{"compound": "Al2Se3", "space_group": "Imm2", "system": "(110) surface, 18.1 Å film", "method": "BLYP", "electron affinity [eV]": 3.63}
{"compound": "Hf4BiAsP2", "space_group": "P-6m2", "method": "MACE-MPA-0 (machine-learned potential)", "formation energy per atom [eV per atom]": -1.00}
{"compound": "TiNi5As", "space_group": "P4/mmm", "system": "neutral As_Ni defect (10-fold site), 28-atom cell", "method": "HSE", "D(E) averaged from about 0.4 eV below to about 0.4 eV above EF [states/eV per atom]": 0.382}
{"compound": "Zr3C", "system": "(11-20)-oriented film, about 8 Å thick", "method": "GGA-PBEsol", "length of lattice vector a [Å]": 5.611, "unit-cell edge length b [Å]": 8.206, "mean distance to the closest neighbouring atom [Å]": 2.374, "thickness between the outermost atoms [Å]": 6.373}
{"compound": "BaCu2Se2", "space_group": "P-3m1", "method": "HSE", "calculated electronic band gap [eV]": 1.67, "measured": "BaCu2Se2 (Pnma): band gap 1.63 eV (diffuse reflectance)"}
{"compound": "Hf3S5Te", "space_group": "P3m1", "system": "Se substituting for Te, 1 in 4", "method": "r2SCAN+D3(BJ)", "length of lattice vector a [Å]": 3.669, "length of lattice vector c [Å]": 18.12, "mean distance between the dopant and its 3 nearest neighbours [Å]": 2.654, "change in average atomic volume [%]": -0.704}
{"compound": "NbMnPt14", "space_group": "P4/mmm", "method": "PBEsol+DMFT", "largest lasting magnetic moment of any d shell in the paramagnetic regime [Bohr magnetons]": 3.606, "maximum short-time (τ = 0) d-shell moment [Bohr magnetons]": 3.729}
{"compound": "NbTeSeI2", "space_group": "C2/m", "system": "2D sheet, 1 layer", "method": "HSEsol", "ionization potential [eV]": 5.46}